Calculated properties

* FeNb2O6 (space group C2/m): PBEsol ΔHf -2.32 eV per atom
* RuTlOCl4 (space group C2/m), sheet, 1 layer: rVV10 ΔHf -0.87 eV per atom
* Ag4PdSn (space group C2): PBEsol ΔHf -0.12 eV per atom
* alpha-Ga2O3: PBEsol ΔHf -1.93 eV per atom; vs measured: Ga2O3 (β, monoclinic, C2/m): formation enthalpy = -1089.1 kJ/mol
* chalcopyrite CuInS2: vdW-DF3-opt1 ΔHf -0.58 eV per atom; vs measured: formation enthalpy = -221.7 kJ/mol
* orthorhombic ordered InP0.125As0.375Sb0.5 (space group #25): PBEsol ΔHf -0.11 eV per atom
* monoclinic ordered In0.25Al0.625Ga0.125Te0.5S0.5 (space group #8): r2SCAN+D3(BJ) ΔHf -0.60 eV per atom
* Ti3Ir2CoInGaAl (space group Pm): MS-PBEl (remark: doubtful: it includes the strain energy of another functional's geometry) ΔHf -0.68 eV per atom
* tetragonal Sc4CSeS2 (space group #139): PET-OMat-S (machine-learned potential) ΔHf -1.49 eV per atom
* monoclinic BiAs7Se12 (space group #6): r2SCAN ΔHf -0.13 eV per atom
* cubic ordered Na0.25Li0.75TiIrSn (space group #215): r2SCAN ΔHf -0.69 eV per atom
* monoclinic Zn3Al3As2PS3 (space group #8): LDA ΔHf -0.71 eV per atom
* orthorhombic K3F2Br (space group #71): PBEsol ΔHf -2.41 eV per atom
* orthorhombic Ni5Cu2Au2 (space group #71): PBEsol ΔHf 0.06 eV per atom
* monoclinic TaSnPtS6 (space group #8): SOGGA (remark: doubtful: it includes the strain energy of another functional's geometry) ΔHf -0.57 eV per atom
* triclinic ordered ReSe0.5Te1.5 (space group #2), freestanding sheet, 1 layer: rVV10 ΔHf 0.02 eV per atom
* trigonal Hf2ZrSeTe5 (space group #156): vdW-DF3-opt1 (remark: doubtful: it includes the strain energy of another functional's geometry) ΔHf -0.93 eV per atom
* orthorhombic Ni10Au2In3Co (space group #47): PBEsol ΔHf 0.00 eV per atom
* monoclinic ordered In0.8Ga0.2P0.2As0.8 (space group #8): PBEsol ΔHf -0.21 eV per atom
* monoclinic ordered Na0.5Li1.5MnBr2Cl2 (space group #6): HSE06 ΔHf -1.68 eV per atom
* tetragonal CaNbIr2Al (space group #119): PBEsol ΔHf -0.58 eV per atom
* Cu3Ag2Zn (space group Cmmm): MACE-MPA-0 (machine-learned potential) ΔHf 0.04 eV per atom
* trigonal Ti12Al2SnPb (space group #156): HSE06 ΔHf -0.25 eV per atom
* triclinic Sc2GeTe4 (space group #2): OFR2 (remark: doubtful: it includes the strain energy of another functional's geometry) ΔHf -0.93 eV per atom